First-principles data

Formula & Space group & Method & Volume per atom [Å³/atom] & measured \\
\hline
Sr₂Pt₃O₈ & No. 166 & r2SCAN & 14.3 & - \\
LaBiO₃ & No. 148 & r2SCAN & 17.3 & - \\
cubic Laves phase TiCo₂ & - & r2SCAN & 12.5 & volume 12.55 Å³/atom (diffraction) \\
SrGa₂Te₄ & No. 66 & r²SCAN+rVV10 & 32.8 & volume 32.54 Å³/atom (diffraction) \\
Ca₂Ti₇O₁₆ & No. 148 & r2SCAN & 10.4 & - \\
MnP-type iron(III) phosphide & No. 62 & r2SCAN & 11.3 & volume 11.80 Å³/atom (diffraction) \\
Ga2V2O7 & C2/c & r²SCAN+U & 11.9 & - \\
Cu2MgSiSe4 & I-42m & r2SCAN & 21.9 & Cu2MgSiSe4 (Pmn21): volume 21.98 Å³/atom (293 K, diffraction) \\